Relaxed structures from a DFT study of Au on Mg's site in MgF2 (P42/mnm)

They can include metastable forms and reference structures, such as a clean host or a free molecule. Learned potentials proposed many of the starting structures, and made any amorphous part.

A periodic cell (AuF52Mg25, charge +1, atomic moments summing to 2 μB), relaxed in r2SCAN with forces of up to 0.30 eV/Å left:
78
Lattice="9.2388 0 -3.0447 0 4.6194 -9.1341 4.6194 9.2388 0" pbc="T T T"
F 10.172 8.311 -10.65
Mg 6.868 6.98 -10.645
F 8.349 10.103 -10.64
Mg 11.483 11.492 -10.607
F 10.138 12.932 -10.648
F 8.3 5.552 -10.536
Au 0.004 4.617 -9.125
Mg 4.621 4.628 -9.135
F 6.01 6.031 -9.135
F 10.642 6.02 -9.149
F 1.483 6.084 -9.139
F 7.836 7.823 -9.136
F 3.237 7.856 -9.139
Mg 9.256 9.188 -9.118
Mg 4.617 9.273 -9.143
F 10.621 10.613 -9.096
F 6.004 10.692 -9.139
F 7.811 12.481 -9.141
F 12.446 12.463 -9.143
Mg 9.238 4.619 -9.021
F 12.956 10.175 -7.653
F 5.519 3.709 -7.617
F 3.709 5.539 -7.616
F 8.312 5.526 -7.568
Mg 6.92 6.935 -7.603
Mg 2.38 6.981 -7.572
F 10.156 8.307 -7.594
F 5.534 8.35 -7.64
F 8.346 10.115 -7.618
F 3.698 10.161 -7.618
Mg 6.997 11.503 -7.611
Mg 11.537 11.555 -7.603
F 0.939 3.683 -7.49
F 3.229 3.219 -6.098
F 7.823 3.214 -6.076
Mg 4.617 4.631 -6.097
Mg 9.223 4.601 -6.058
F 6.015 6.024 -6.09
F 10.624 5.993 -6.118
F 7.848 7.834 -6.088
F 3.239 7.865 -6.06
Mg 9.245 9.226 -6.081
Mg 4.64 9.256 -6.121
F 6.039 10.643 -6.103
F 10.634 10.639 -6.081
F 12.924 10.174 -4.689
Mg 2.325 2.303 -4.576
Mg 6.866 2.355 -4.567
F 5.517 3.743 -4.56
F 10.164 3.696 -4.56
F 3.707 5.551 -4.584
Mg 2.312 6.929 -4.567
Mg 6.943 6.922 -4.576
Mg 11.482 6.876 -4.606
F 5.552 8.332 -4.611
F 10.154 8.318 -4.562
F 8.344 10.149 -4.561
F 0.906 3.683 -4.525
F 8.329 5.507 -4.539
Mg 4.625 9.239 -3.159
F 3.241 3.245 -3.083
Mg 4.606 4.67 -3.06
F 1.416 1.395 -3.034
F 6.053 1.376 -3.038
F 7.86 3.165 -3.04
Mg 9.246 4.584 -3.035
F 6.027 6.035 -3.042
F 10.626 6.001 -3.039
F 3.221 7.837 -3.029
F 7.852 7.827 -3.043
F 12.381 7.772 -3.039
Mg 9.242 9.229 -3.044
Mg 2.38 2.365 -1.572
F 5.562 8.306 -1.643
F 3.725 0.926 -1.531
F 5.514 3.755 -1.539
F 3.691 5.547 -1.527
Mg 6.995 6.878 -1.533

A periodic cell (AuF52Mg25, charge +3), relaxed in r2SCAN with forces of up to 0.31 eV/Å left:
78
Lattice="9.2388 0 -3.0447 0 4.6194 -9.1341 4.6194 9.2388 0" pbc="T T T"
F 8.362 5.497 -10.703
Mg 6.803 7.053 -10.662
F 10.205 8.286 -10.675
F 10.155 12.934 -10.675
F 8.393 10.067 -10.633
Mg 11.443 11.464 -10.551
F 6.066 6.004 -9.179
F 10.624 5.999 -9.194
F 7.887 7.75 -9.18
F 3.193 7.813 -9.155
Mg 4.591 9.283 -9.16
F 5.994 10.718 -9.156
F 7.807 12.484 -9.16
F 12.463 12.494 -9.179
Mg 4.649 4.618 -9.146
F 1.377 5.985 -9.149
Mg 9.297 9.14 -9.114
F 10.623 10.6 -9.058
Mg 9.24 4.622 -8.942
F 0.885 3.74 -7.659
F 3.699 5.546 -7.663
F 5.532 8.355 -7.685
F 3.687 10.186 -7.65
F 12.973 10.206 -7.684
F 5.524 3.705 -7.608
Mg 6.926 6.939 -7.603
F 10.177 8.287 -7.584
F 8.374 10.067 -7.628
Mg 7.075 11.442 -7.648
Mg 11.545 11.562 -7.589
F 8.289 5.502 -7.544
Mg 2.436 7.013 -7.531
F 3.174 3.264 -6.157
F 10.614 5.979 -6.154
Mg 4.651 9.275 -6.162
F 6.009 10.709 -6.17
Mg 4.602 4.663 -6.118
F 6.003 6.043 -6.102
F 7.865 7.824 -6.093
Mg 9.265 9.205 -6.077
F 7.858 3.16 -6.025
Mg 9.217 4.594 -6.033
F 3.254 7.888 -6.04
F 10.693 10.605 -6.038
Mg 11.431 6.854 -4.663
F 5.579 8.367 -4.652
Mg 2.322 2.305 -4.606
F 5.493 3.801 -4.567
F 3.69 5.581 -4.611
Mg 2.314 6.934 -4.575
Mg 6.943 6.93 -4.592
F 8.343 10.162 -4.586
Mg 6.793 2.426 -4.547
F 0.895 3.661 -4.51
F 10.181 3.681 -4.545
F 8.334 5.511 -4.509
F 10.169 8.321 -4.532
F 12.984 10.127 -4.536
Mg 4.628 9.245 -3.253
F 3.244 3.266 -3.137
Mg 4.569 4.727 -3.08
F 1.406 1.373 -3.015
F 6.061 1.383 -3.035
F 7.874 3.148 -3.039
Mg 9.278 4.584 -3.036
F 5.978 6.12 -3.015
F 10.675 6.054 -3.038
F 3.244 7.868 -3.001
F 7.803 7.863 -3.015
F 12.491 7.881 -3.046
Mg 9.219 9.249 -3.048
Mg 2.425 2.403 -1.643
F 5.475 3.8 -1.563
F 3.714 0.934 -1.52
F 3.663 5.58 -1.52
Mg 7.064 6.814 -1.532
F 5.508 8.369 -1.494
Au 4.626 9.237 -0.01

A periodic cell (AuF52Mg25, charge -1), relaxed in r2SCAN with forces of up to 0.13 eV/Å left:
78
Lattice="9.2388 0 -3.0447 0 4.6194 -9.1341 4.6194 9.2388 0" pbc="T T T"
Mg 6.873 6.963 -10.623
F 10.149 8.314 -10.635
F 8.351 10.118 -10.647
Mg 11.507 11.513 -10.618
F 10.138 12.944 -10.622
F 8.159 5.665 -10.206
Mg 4.586 4.641 -9.131
Mg 9.235 4.617 -9.059
F 10.653 6.046 -9.11
F 5.886 6.107 -9.089
F 1.577 6.151 -9.142
F 3.262 7.894 -9.137
F 7.755 7.941 -9.093
Mg 9.236 9.211 -9.122
Mg 4.636 9.281 -9.136
F 10.617 10.612 -9.113
F 6.037 10.659 -9.141
F 12.433 12.436 -9.11
F 7.838 12.455 -9.136
F 12.952 10.157 -7.689
F 5.522 3.728 -7.646
F 3.701 5.523 -7.575
Mg 6.919 6.931 -7.612
Mg 2.35 6.959 -7.585
F 5.524 8.344 -7.616
F 10.145 8.322 -7.597
F 8.337 10.132 -7.624
F 3.711 10.155 -7.606
Mg 6.974 11.524 -7.59
Mg 11.54 11.547 -7.6
F 8.335 5.562 -7.54
F 1.061 3.578 -7.183
F 7.747 3.326 -6.12
Mg 4.642 4.607 -6.093
Mg 9.224 4.61 -6.068
F 6.023 6.013 -6.089
F 10.635 5.996 -6.099
F 7.842 7.842 -6.09
F 3.229 7.861 -6.078
Mg 4.641 9.246 -6.11
Mg 9.222 9.251 -6.086
F 6.113 10.538 -6.06
F 10.52 10.715 -6.13
F 3.337 3.146 -6.049
F 12.798 10.288 -5.024
Mg 2.326 2.307 -4.576
Mg 6.886 2.337 -4.591
F 5.525 3.726 -4.553
F 10.152 3.698 -4.572
F 3.717 5.537 -4.582
F 8.342 5.512 -4.56
Mg 2.312 6.929 -4.567
Mg 6.947 6.922 -4.568
Mg 11.515 6.896 -4.592
F 5.534 8.295 -4.635
F 10.163 8.332 -4.604
F 0.913 3.696 -4.492
F 8.343 10.128 -4.533
F 1.434 1.416 -3.068
F 3.246 3.245 -3.065
Mg 4.624 4.649 -3.057
F 6.104 5.923 -3.084
F 3.213 7.809 -3.067
F 7.972 7.753 -3.089
Mg 4.635 9.234 -3.119
Au 9.215 0.027 -3.045
F 6.03 1.399 -3.043
F 7.828 3.193 -3.038
Mg 9.229 4.573 -3.041
F 10.602 5.961 -3.041
F 12.289 7.702 -3.036
Mg 9.279 9.215 -3.047
F 5.698 8.198 -1.945
F 3.729 0.912 -1.557
Mg 2.359 2.342 -1.56
Mg 6.987 6.897 -1.552
F 5.512 3.74 -1.534
F 3.713 5.541 -1.541

A periodic cell (AuF52Mg25, charge -3), relaxed in r2SCAN:
78
Lattice="9.2388 0 -3.0447 0 4.6194 -9.1341 4.6194 9.2388 0" pbc="T T T"
F 8.349 10.038 -10.753
Mg 6.913 6.919 -10.657
Mg 11.561 11.589 -10.649
F 10.122 12.971 -10.643
F 8.27 5.647 -10.469
F 10.301 8.503 -10.359
Mg 9.203 4.601 -9.22
F 8.199 12.021 -9.156
F 7.701 3.299 -9.061
Mg 4.441 4.639 -9.123
Au 1.516 4.718 -9.09
F 5.952 6.031 -9.113
F 10.644 5.996 -9.082
F 3.257 7.817 -9.133
F 7.765 7.925 -9.1
Mg 4.592 9.236 -9.121
Mg 9.178 9.349 -9.095
F 6.075 10.528 -9.144
F 10.62 10.703 -9.084
Mg 2.202 6.899 -7.651
F 5.478 3.739 -7.58
F 8.321 5.58 -7.644
Mg 6.893 6.919 -7.623
Mg 11.532 6.967 -7.638
F 5.507 8.309 -7.596
F 10.111 8.36 -7.606
F 3.699 10.124 -7.578
F 12.958 10.177 -7.634
Mg 6.917 11.542 -7.632
Mg 11.522 11.581 -7.589
F 3.862 5.694 -7.479
F 8.29 10.107 -7.517
F 5.305 12.418 -7.178
Mg 9.219 4.704 -6.16
F 3.212 3.231 -6.09
F 7.785 3.316 -6.107
Mg 4.621 4.636 -6.061
F 6.084 5.976 -6.056
F 10.602 6.121 -6.14
F 3.238 7.827 -6.066
F 7.837 7.811 -6.076
F 12.353 7.892 -6.142
Mg 4.621 9.222 -6.068
Mg 9.235 9.218 -6.063
F 10.591 10.662 -6.107
F 6.16 10.431 -6.006
F 10.341 3.921 -4.867
F 12.908 10.251 -4.796
Mg 2.292 2.306 -4.579
Mg 6.954 2.305 -4.572
F 5.481 3.649 -4.598
F 0.884 3.715 -4.567
F 8.39 5.521 -4.569
Mg 11.576 6.934 -4.558
F 5.508 8.251 -4.59
F 10.125 8.303 -4.572
F 8.365 10.148 -4.552
F 3.72 5.541 -4.528
Mg 6.959 6.888 -4.534
F 1.415 1.362 -3.092
F 6.043 1.393 -3.079
F 10.099 2.547 -3.072
F 3.243 3.187 -3.091
F 7.699 3.307 -3.059
Mg 9.385 4.401 -3.06
F 6.147 5.799 -3.124
F 7.885 7.819 -3.051
Mg 4.634 4.566 -3.044
F 10.647 5.939 -3.036
F 12.363 7.761 -3.046
Mg 4.608 9.2 -2.996
Mg 9.289 9.237 -3.044
F 5.418 7.85 -1.952
F 3.845 1.042 -1.633
F 3.71 5.494 -1.556
Mg 2.22 2.282 -1.498
F 5.491 3.674 -1.5
Mg 6.976 6.838 -1.541

A periodic cell (AuF52Mg25, atomic moments summing to 1 μB), relaxed in r2SCAN with forces of up to 0.21 eV/Å left:
78
Lattice="9.2388 0 -3.0447 0 4.6194 -9.1341 4.6194 9.2388 0" pbc="T T T"
F 10.166 8.321 -10.65
Mg 6.902 6.954 -10.644
F 8.342 10.125 -10.647
Mg 11.51 11.51 -10.617
F 10.144 12.94 -10.643
F 8.288 5.575 -10.436
Mg 4.611 4.634 -9.135
F 5.985 6.05 -9.124
F 10.65 6.042 -9.126
F 1.506 6.104 -9.138
F 3.247 7.864 -9.14
F 7.821 7.861 -9.126
Mg 9.249 9.209 -9.126
Mg 4.633 9.27 -9.143
F 10.621 10.621 -9.117
F 6.016 10.683 -9.135
F 7.817 12.478 -9.133
F 12.431 12.465 -9.128
Mg 9.256 4.605 -9.025
F 12.953 10.175 -7.693
F 5.519 3.725 -7.637
F 3.713 5.538 -7.599
F 8.336 5.553 -7.57
Mg 6.929 6.935 -7.609
Mg 2.365 6.97 -7.578
F 5.535 8.339 -7.635
F 10.158 8.323 -7.6
F 8.335 10.118 -7.631
F 3.714 10.158 -7.617
Mg 6.985 11.517 -7.579
Mg 11.536 11.559 -7.609
F 1.035 3.594 -7.235
F 3.318 3.166 -6.055
F 7.77 3.306 -6.119
Mg 4.638 4.619 -6.093
Mg 9.225 4.616 -6.062
F 6.026 6.023 -6.091
F 10.632 6.003 -6.105
F 7.848 7.84 -6.088
F 3.242 7.861 -6.074
Mg 4.649 9.247 -6.118
Mg 9.236 9.244 -6.088
F 6.104 10.556 -6.06
F 10.553 10.698 -6.126
F 12.834 10.266 -4.945
Mg 2.338 2.304 -4.569
Mg 6.888 2.345 -4.6
F 10.159 3.705 -4.563
F 3.716 5.54 -4.58
Mg 2.317 6.931 -4.569
Mg 6.944 6.929 -4.57
Mg 11.51 6.895 -4.602
F 5.537 8.311 -4.609
F 10.161 8.325 -4.581
F 0.921 3.688 -4.487
F 5.539 3.745 -4.55
F 8.339 5.524 -4.546
F 8.354 10.137 -4.542
Mg 4.615 9.257 -3.153
F 1.44 1.398 -3.052
F 3.254 3.243 -3.064
Mg 4.626 4.655 -3.054
F 6.053 6.003 -3.054
F 3.222 7.819 -3.056
F 7.889 7.814 -3.055
F 6.055 1.386 -3.046
F 7.858 3.18 -3.045
Mg 9.24 4.594 -3.037
F 10.627 5.998 -3.042
F 12.369 7.76 -3.042
Mg 9.264 9.229 -3.044
F 5.586 8.288 -1.744
Mg 2.364 2.354 -1.566
F 3.729 0.924 -1.536
F 5.532 3.738 -1.533
F 3.707 5.542 -1.531
Mg 6.972 6.91 -1.535
Au 0.005 0.001 -0.003

A periodic cell (AuF52Mg25, charge +2, atomic moments summing to 1 μB), relaxed in r2SCAN:
78
Lattice="9.2388 0 -3.0447 0 4.6194 -9.1341 4.6194 9.2388 0" pbc="T T T"
F 8.37 5.501 -10.651
Mg 6.835 7.024 -10.662
F 10.198 8.297 -10.666
F 10.158 12.934 -10.667
F 8.38 10.083 -10.636
Mg 11.475 11.482 -10.567
F 6.056 6.008 -9.168
F 10.634 6.017 -9.163
F 7.875 7.771 -9.167
F 12.448 12.489 -9.159
Au 0.011 4.624 -9.133
Mg 4.641 4.623 -9.14
F 1.39 5.996 -9.139
F 3.197 7.817 -9.145
Mg 9.28 9.159 -9.114
Mg 4.601 9.272 -9.148
F 10.617 10.611 -9.08
F 5.995 10.705 -9.143
F 7.812 12.484 -9.147
Mg 9.274 4.589 -8.974
F 5.531 8.339 -7.667
F 12.958 10.202 -7.69
F 5.523 3.717 -7.617
F 3.704 5.539 -7.639
F 8.319 5.514 -7.57
Mg 6.933 6.929 -7.606
F 10.17 8.298 -7.585
F 8.351 10.084 -7.63
F 3.698 10.175 -7.635
Mg 7.029 11.481 -7.614
Mg 11.534 11.568 -7.596
F 0.958 3.672 -7.473
Mg 2.41 6.989 -7.54
F 3.233 3.223 -6.106
F 7.825 3.215 -6.065
Mg 4.62 4.642 -6.101
F 6.017 6.034 -6.093
F 10.622 5.985 -6.135
F 7.856 7.829 -6.087
Mg 9.254 9.221 -6.079
Mg 4.657 9.259 -6.14
F 6.048 10.647 -6.114
F 10.641 10.64 -6.073
Mg 9.215 4.603 -6.04
F 3.251 7.877 -6.048
F 12.917 10.191 -4.703
Mg 2.338 2.296 -4.584
Mg 6.844 2.382 -4.564
F 5.522 3.778 -4.55
F 3.703 5.564 -4.595
Mg 2.317 6.932 -4.569
Mg 6.939 6.934 -4.573
Mg 11.463 6.873 -4.644
F 5.553 8.349 -4.609
F 8.35 10.146 -4.563
F 0.913 3.66 -4.49
F 10.174 3.688 -4.546
F 8.341 5.524 -4.513
F 10.171 8.323 -4.542
Mg 4.598 9.275 -3.205
F 3.254 3.254 -3.102
Mg 4.593 4.703 -3.066
F 1.424 1.374 -3.022
F 6.063 1.377 -3.031
F 7.879 3.157 -3.036
Mg 9.272 4.591 -3.033
F 10.675 6.048 -3.037
F 5.998 6.092 -3.012
F 3.239 7.847 -3.018
F 7.82 7.853 -3.013
F 12.487 7.872 -3.04
Mg 9.232 9.24 -3.041
Mg 2.399 2.382 -1.614
F 3.716 0.929 -1.515
F 5.493 3.78 -1.545
F 3.677 5.568 -1.513
Mg 7.038 6.839 -1.518
F 5.507 8.365 -1.527

A periodic cell (AuF52Mg25, charge -1), relaxed in r2SCAN with forces of up to 0.20 eV/Å left:
78
Lattice="9.2388 0 -3.0447 0 4.6194 -9.1341 4.6194 9.2388 0" pbc="T T T"
Mg 6.894 6.954 -10.63
F 10.149 8.312 -10.639
F 8.37 10.125 -10.639
Mg 11.504 11.518 -10.62
F 10.119 12.932 -10.616
F 8.219 5.67 -10.291
Mg 4.588 4.645 -9.13
Mg 9.224 4.637 -9.063
F 10.668 6.04 -9.109
F 5.926 6.08 -9.094
F 1.586 6.151 -9.142
F 3.258 7.911 -9.138
F 7.765 7.932 -9.094
Mg 9.249 9.204 -9.122
Mg 4.639 9.286 -9.14
F 10.636 10.602 -9.111
F 6.051 10.655 -9.14
F 7.822 12.471 -9.134
F 12.414 12.463 -9.112
Au 4.75 13.726 -9.136
F 12.965 10.18 -7.683
F 5.512 3.719 -7.642
F 3.717 5.538 -7.573
Mg 6.919 6.939 -7.608
Mg 2.349 6.963 -7.59
F 5.516 8.337 -7.622
F 10.141 8.31 -7.596
F 8.359 10.139 -7.629
F 3.731 10.179 -7.607
Mg 6.987 11.515 -7.583
Mg 11.54 11.556 -7.603
F 8.337 5.572 -7.549
F 1.062 3.543 -7.12
F 7.752 3.321 -6.118
Mg 4.648 4.609 -6.089
Mg 9.226 4.614 -6.07
F 6.035 6.009 -6.088
F 10.649 5.99 -6.103
F 3.22 7.876 -6.081
F 7.833 7.854 -6.09
Mg 4.643 9.25 -6.111
Mg 9.227 9.25 -6.084
F 6.139 10.513 -6.058
F 10.559 10.688 -6.125
F 3.347 3.148 -6.048
F 12.854 10.291 -4.939
Mg 2.327 2.313 -4.579
Mg 6.905 2.327 -4.584
F 5.527 3.711 -4.557
F 10.149 3.698 -4.575
F 3.737 5.547 -4.577
F 8.353 5.525 -4.567
Mg 2.321 6.93 -4.566
Mg 6.945 6.93 -4.563
Mg 11.514 6.899 -4.593
F 5.518 8.289 -4.641
F 10.15 8.322 -4.606
F 0.905 3.696 -4.488
F 8.357 10.14 -4.532
F 1.445 1.412 -3.071
F 3.242 3.255 -3.064
Mg 4.639 4.64 -3.056
F 6.132 5.895 -3.086
F 3.195 7.835 -3.068
F 7.978 7.757 -3.088
Mg 4.623 9.254 -3.117
F 6.037 1.395 -3.04
F 7.819 3.217 -3.038
Mg 9.231 4.575 -3.045
F 10.616 5.948 -3.042
F 12.252 7.731 -3.037
Mg 9.285 9.218 -3.047
F 5.697 8.163 -2.01
F 3.738 0.923 -1.555
Mg 2.356 2.346 -1.558
Mg 7 6.889 -1.558
F 5.513 3.726 -1.526
F 3.735 5.561 -1.545

A periodic cell (AuF52Mg25, charge -1), relaxed in r2SCAN with forces of up to 0.19 eV/Å left:
78
Lattice="9.2388 0 -3.0447 0 4.6194 -9.1341 4.6194 9.2388 0" pbc="T T T"
Mg 6.922 6.949 -10.644
F 10.174 8.338 -10.643
F 8.367 10.114 -10.641
Mg 11.49 11.523 -10.619
F 10.118 12.948 -10.598
F 8.25 5.64 -10.375
Mg 4.598 4.668 -9.129
Mg 9.242 4.673 -9.08
F 1.562 6.15 -9.144
F 5.945 6.098 -9.106
F 10.654 6.106 -9.091
F 3.284 7.902 -9.139
F 7.808 7.906 -9.103
Mg 9.267 9.207 -9.124
Mg 4.652 9.293 -9.143
F 10.633 10.627 -9.105
F 6.057 10.69 -9.148
F 7.865 12.466 -9.13
F 12.462 12.457 -9.132
Au 4.797 13.535 -9.143
F 12.956 10.176 -7.679
F 5.551 3.752 -7.644
F 3.724 5.539 -7.569
F 8.328 5.568 -7.563
Mg 2.344 6.958 -7.6
Mg 6.93 6.953 -7.613
F 5.549 8.373 -7.626
F 10.182 8.352 -7.588
F 8.353 10.134 -7.635
F 3.736 10.201 -7.623
Mg 7.012 11.54 -7.584
Mg 11.56 11.575 -7.609
F 1.201 3.691 -7.127
F 7.795 3.304 -6.12
Mg 4.672 4.622 -6.085
Mg 9.244 4.626 -6.082
F 6.035 6.042 -6.091
F 10.652 6.021 -6.114
F 3.254 7.879 -6.096
F 7.853 7.861 -6.102
Mg 4.651 9.273 -6.116
Mg 9.236 9.274 -6.089
F 6.114 10.582 -6.074
F 10.572 10.716 -6.121
F 3.411 3.128 -6.043
F 12.881 10.268 -4.881
Mg 2.347 2.347 -4.581
Mg 6.933 2.329 -4.582
F 10.173 3.727 -4.585
F 3.74 5.547 -4.578
F 8.34 5.514 -4.578
Mg 6.964 6.947 -4.572
Mg 11.503 6.907 -4.593
Mg 2.352 6.962 -4.565
F 5.55 8.329 -4.641
F 10.156 8.343 -4.633
F 0.935 3.74 -4.511
F 5.573 3.748 -4.549
F 8.343 10.136 -4.532
F 1.425 1.481 -3.097
F 3.269 3.262 -3.054
Mg 9.241 4.576 -3.052
F 6.099 5.976 -3.07
F 8.04 7.725 -3.11
Mg 9.304 9.221 -3.051
Mg 4.648 9.29 -3.113
F 6.032 1.414 -3.048
F 7.839 3.221 -3.041
Mg 4.653 4.655 -3.05
F 10.608 5.95 -3.047
F 3.261 7.826 -3.046
F 12.139 7.795 -3.032
F 5.88 8.338 -2.02
F 3.74 0.927 -1.562
Mg 2.35 2.343 -1.552
Mg 7.039 6.913 -1.564
F 5.552 3.754 -1.526
F 3.74 5.579 -1.533

A periodic cell (AuF128Mg63, charge +1, atomic moments summing to 2 μB), relaxed in r2SCAN:
192
Lattice="-9.2388 -9.2388 0 9.2388 -9.2388 0 0 -9.2388 12.1788" pbc="T T T"
F -1.37 -15.315 0
Mg 0.006 -13.862 0
F -3.223 -12.463 0
F 1.409 -12.474 0
F 6.013 -12.463 0
F 7.765 -10.708 0.001
F -6.072 -10.608 0
F -1.401 -10.642 0
F 3.232 -10.65 0
Mg -4.618 -9.232 0
Mg 0 -9.239 0
Mg 4.618 -9.245 0
Au 9.238 -9.238 0.002
F 6.071 -7.87 -0.001
F -3.232 -7.828 0
F 1.401 -7.835 0
F -6.013 -6.015 0
F -1.41 -6.004 0
F 3.223 -6.015 0
Mg -4.62 -4.619 0
Mg -0.007 -4.616 0
Mg 4.619 -4.62 0
F 1.369 -3.162 0
Mg -2.357 -16.123 1.538
F -3.721 -14.758 1.516
F 0.913 -14.784 1.525
F -5.519 -12.959 1.516
F -0.92 -12.971 1.516
F 3.714 -12.955 1.529
Mg -6.882 -11.593 1.538
Mg 2.311 -11.552 1.52
Mg -2.31 -11.55 1.518
F -3.729 -10.159 1.516
F 0.913 -10.153 1.511
F 5.54 -10.153 1.526
F -5.541 -8.326 1.525
F -0.914 -8.325 1.511
F 3.728 -8.318 1.516
Mg -2.311 -6.925 1.52
Mg 2.309 -6.927 1.518
F -3.715 -5.523 1.529
F 0.92 -5.506 1.516
F -0.914 -3.694 1.526
Mg 2.367 -16.113 1.576
Mg 6.871 -11.604 1.577
F -0.935 -17.548 1.656
F -8.307 -10.171 1.656
F -3.217 -17.075 3.049
F 1.397 -17.081 3.045
F -1.403 -15.265 3.048
Mg -0.002 -13.858 3.049
F -7.836 -12.453 3.048
F -3.223 -12.462 3.035
F 1.403 -12.469 3.036
F -6.023 -10.641 3.049
F -1.401 -10.641 3.032
F 3.228 -10.643 3.036
F 7.84 -10.637 3.046
Mg -4.616 -9.24 3.049
Mg 0 -9.238 3.021
Mg 4.615 -9.237 3.049
F -3.228 -7.834 3.036
F 1.4 -7.836 3.032
F -1.404 -6.008 3.036
F 3.223 -6.015 3.035
Mg 0.001 -4.62 3.049
F 3.228 -15.251 3.088
Mg -4.62 -13.858 3.055
Mg 4.618 -13.859 3.064
F 6.009 -12.468 3.088
Mg -0.001 -18.479 3.18
F 0.913 -10.153 4.534
F -0.914 -8.324 4.534
F 0.916 -19.395 4.626
F -0.918 -17.562 4.626
F 3.698 -17.576 4.566
Mg -2.319 -16.16 4.588
Mg 2.307 -16.172 4.596
F -3.71 -14.767 4.564
F 0.902 -14.781 4.566
F 5.53 -14.769 4.574
F -0.912 -12.951 4.564
F -5.528 -12.948 4.564
F 3.707 -12.948 4.574
F 8.336 -12.936 4.567
Mg -6.921 -11.557 4.588
Mg 2.311 -11.552 4.557
Mg -2.31 -11.55 4.554
Mg 6.93 -11.546 4.597
F -3.71 -10.15 4.565
F 5.54 -10.142 4.566
F 3.711 -8.326 4.564
Mg -2.312 -6.926 4.557
Mg 2.311 -6.927 4.554
F 0.912 -5.527 4.565
Mg 0 -9.238 6.028
F -1.398 -19.874 6.107
F -3.225 -17.076 6.101
F 1.395 -17.082 6.107
F -6.019 -15.258 6.076
F -1.402 -15.253 6.1
F 3.218 -15.258 6.103
Mg -4.619 -13.858 6.088
Mg 0 -13.858 6.089
Mg 4.619 -13.859 6.091
F -7.837 -12.464 6.101
F -3.219 -12.458 6.076
F 1.401 -12.463 6.078
F 6.018 -12.459 6.103
F -6.014 -10.641 6.101
F -1.396 -10.635 6.072
F 3.224 -10.641 6.077
Mg -4.62 -9.239 6.089
Mg 4.619 -9.239 6.089
F -3.225 -7.837 6.078
F 1.397 -7.842 6.071
F -1.402 -6.014 6.077
Mg 0 -4.619 6.089
Mg -0.001 -18.478 6.15
F -0.913 -22.19 7.614
Mg -2.311 -20.789 7.625
Mg 2.312 -20.79 7.622
F -3.711 -19.39 7.614
F 0.913 -19.392 7.644
F -5.54 -17.575 7.613
F -0.914 -17.564 7.645
F 3.71 -17.566 7.614
Mg -6.931 -16.17 7.582
Mg -2.312 -16.165 7.622
Mg 2.309 -16.167 7.625
Mg 6.92 -16.16 7.59
F -8.337 -14.781 7.612
F -3.708 -14.768 7.604
F 0.911 -14.765 7.615
F 5.528 -14.768 7.614
F -5.531 -12.947 7.604
F -0.903 -12.936 7.613
F 3.709 -12.949 7.615
Mg 2.318 -11.556 7.591
Mg -2.307 -11.545 7.583
F 0.917 -10.155 7.552
F -3.698 -10.141 7.613
F -0.917 -8.321 7.552
Mg 0.001 -9.238 8.999
Mg -0.002 -23.097 9.13
F -3.223 -21.701 9.143
F 1.403 -21.708 9.142
F -1.401 -19.881 9.147
F 3.228 -19.882 9.143
Mg -4.616 -18.479 9.13
Mg 4.615 -18.476 9.13
F -7.84 -17.079 9.133
F -3.228 -17.073 9.142
F 1.4 -17.076 9.147
F 6.023 -17.076 9.129
F 3.222 -15.255 9.143
F 7.836 -15.264 9.13
F -6.01 -15.249 9.09
F -1.404 -15.248 9.143
Mg -4.619 -13.857 9.115
Mg 0.001 -13.859 9.13
Mg 4.619 -13.858 9.124
F -3.229 -12.466 9.091
F 1.402 -12.452 9.13
F -1.398 -10.635 9.134
F 3.216 -10.641 9.13
Mg 0 -18.478 9.158
F 8.307 -17.546 10.523
F 0.933 -10.168 10.523
F 3.715 -22.193 10.65
Mg -6.871 -16.112 10.602
Mg 6.882 -16.124 10.641
F -3.715 -14.761 10.65
Mg -2.368 -11.604 10.603
Mg 2.357 -11.593 10.641
F 0.914 -24.022 10.653
F -0.92 -22.211 10.663
Mg -2.31 -20.79 10.661
Mg 2.311 -20.791 10.658
F -3.729 -19.398 10.663
F 0.914 -19.391 10.668
F 5.541 -19.39 10.653
F -5.541 -17.564 10.653
F -0.914 -17.564 10.668
F 3.728 -17.558 10.663
Mg -2.311 -16.165 10.658
Mg 2.309 -16.167 10.661
F 5.518 -14.758 10.663
F 0.92 -14.745 10.663
F 3.72 -12.959 10.663
F -0.914 -12.932 10.654
F -7.766 -17.008 12.178
